How well do first-principles methods describe C2ONSF (Pnma)?

Volume
- calculated, r2SCAN+D4: 15.46 Å³/atom
- measured: 16.34 Å³/atom (293 K, diffraction)